Ba3FeSn2O9 [P-3m1, #164], -0.8% strain applied along the [11-20] axis / optPBE-vdW / magnetic moment: 0.27 μB per atom
Mn2Fe3Al4 [P-3m1, #164], under 12 GPa / HSE06 hybrid DFT / magnetic moment: 1.64 μB per atom
SrVF6 [Fm-3m] / DFT (PBEsol) / magnetic moment: 0.12 μB per atom
ZrTa2Fe3 [P4/mmm, #123], ferromagnetic / BEEF-vdW / magnetic moment: 0.35 μB per atom
CoMnVS4 [Cm], spins parallel / AM05 / magnetic moment: 0.16 μB per atom
CoCu [Pm-3m] / DFT (PBEsol) / magnetic moment: 0.73 μB per atom
K2NaUF6 [Fm-3m, #225] / PBEsol+U / magnetic moment: 0.29 μB per atom
MnSn2O2Cl2 [C2/m, #12], up-up-down magnetic order / rev-vdW-DF2 / magnetic moment: 0.24 μB per atom
MnRhCoGe [F-43m, #216], +2% strain applied along the [111] axis / DFT-LDA / magnetic moment: 1.25 μB per atom; vs experiment: MnRhCoGe (LiMgPdSn-type (Y-type) cubic Heusler, F-43m): saturation moment per atom = 1.225 μB (5 K, vibrating sample magnetometry up to 50 kOe)
CrRh2Te4 [C2/m, #12] / vdW-DF2 / magnetic moment: 0.50 μB per atom
MnFePtCo [Imm2, #44] / r2SCAN meta-GGA / magnetic moment: 0.00 μB per atom
Mn3AlB4 [Pmmm] / TM / magnetic moment: 0.28 μB per atom
Fe2Ni [Immm, #71], +1% (010) biaxial strain / DFT (PBEsol) / magnetic moment: 1.94 μB per atom
tau-MnAl / DFT (PBEsol) / magnetic moment: 1.14 μB per atom
BaEuAg2Cu2Ge4 [C222, #21], -1% strain applied along the [001] axis / HSE06 hybrid DFT / magnetic moment: 0.70 μB per atom
Co3Cu3Al2 [Amm2, #38], +1.5% (001) biaxial strain / DFT (PBEsol) (remark: doubtful) / magnetic moment: 0.29 μB per atom